First-principles data

Compound	Space group	measured	Method	Remark	Result
Ba3Zr2S7	#136	a = 7.079, c = 25.437 Å (n=2 Ruddlesden-Popper, with octahedral rotation, single crystal, single-crystal X-ray diffraction)	r2SCANh	-	lattice constant a 7.118 Å; lattice constant c 25.430 Å
orthorhombic lanthanum ferrite	#62	a = 5.556, b = 5.565, c = 7.862 Å (orthorhombic perovskite, powder, 300 K, Pbnm setting, on the paper's own axes)	BLYP	-	lattice constant a 5.752 Å; lattice constant b 7.973 Å; lattice constant c 5.616 Å
Hg7InS6Cl5	#2	-	r2SCAN+D4	-	lattice constant a 7.438 Å; lattice constant b 10.490 Å; lattice constant c 13.809 Å; cell angle α 109.07 degrees; cell angle β 105.23 degrees; cell angle γ 93.64 degrees
thorium oxytelluride (ThOTe)	#129	a = 4.128, c = 7.558 Å (diffraction)	rVV10	-	lattice constant a 4.173 Å; lattice constant c 7.803 Å
cubic Laves phase LaRu2	-	a = 7.702 Å (cubic Laves phase, MgCu2 type)	PBEsol	-	lattice constant a 7.601 Å
CeAl2	Fd-3m	a = 8.04 Å (C15 (Cu2Mg type))	r2SCAN0	-	lattice constant a 8.077 Å
monoclinic boron sulfide	#14	-	PBE	it relaxed far from the starting structure	lattice constant a 5.025 Å; lattice constant b 10.943 Å; lattice constant c 19.445 Å; cell angle β 90.55 degrees
La5Si3	#140	a = 7.953, c = 14.04 Å (Cr5B3 type)	r2SCANh	-	lattice constant a 8.035 Å; lattice constant c 14.002 Å